Calculated properties

compound	symmetry	system	method	cell volume per atom [Å^3/atom]	observed
Cd2 O6 P1 Sb1	Cmcm	-	DFT-r2SCAN	14.5	-
C8H8N2O2	C2/c	at 4.5 GPa	HSE06+D3(BJ)	7.6	C8H8N2O2 (C2/c) at ambient pressure: volume 9.38 Å³/atom (133 K, diffraction)
Hf1 Mn4 Ti6 Zr1	I4/mmm	at 5 GPa	DFT-PBEsol	14.4	-
MgHg3Se2Te2	Cmm2	-	PET-MAD-S 1.6+D3(BJ) (machine-learned potential)	31.3	-
In2AlP2As	P3m1	-0.8% biaxial strain in the (0001) plane	DFT-r2SCAN	24.4	-
inverse perovskite Ca3SnO	-	at 0.5 GPa	DFT-r2SCAN	22.3	Ca3SnO (Pm-3m) at ambient pressure: volume 22.59 Å³/atom (diffraction)
Nb1 Pt4 S4 Se6	P3m1	-	r2SCAN+D3(BJ)	20.6	-
PbH3BrClF	Pnma	-	r2SCAN+rVV10	20.5	-
VS2 (vanadium(IV) sulfide)	P6_3mc	-	rev-vdW-DF2	16.9	-
Cd4 O5 Sn1	I4	-	DFT-r2SCAN	13.7	-
Sr3Ru2O7 (SRO327)	I4/mmm	+2% biaxial strain in the (110) plane	DFT-r2SCAN	13.4	unstrained Sr3Ru2O7 (I4/mmm): volume 12.96 Å³/atom (diffraction)
Pt5S8Se2	P-3m1	-	HSE06+D3	19.2	-
Bi3 S2 Sb1 Te4	R3m	-1.2% biaxial strain in the (0001) plane	r2SCAN+D3(BJ)	30.8	-
As1 Fe1 Ti1	P-62m	-	PET-OMat-S (machine-learned potential)	13.6	-
Ca1 Rh1 S6 Sr2	P2_1/c	-	DFT-PBEsol	21.6	-
Cd3 Mg2 S3 Te2	R3m	-	DFT (LDA)	27.2	-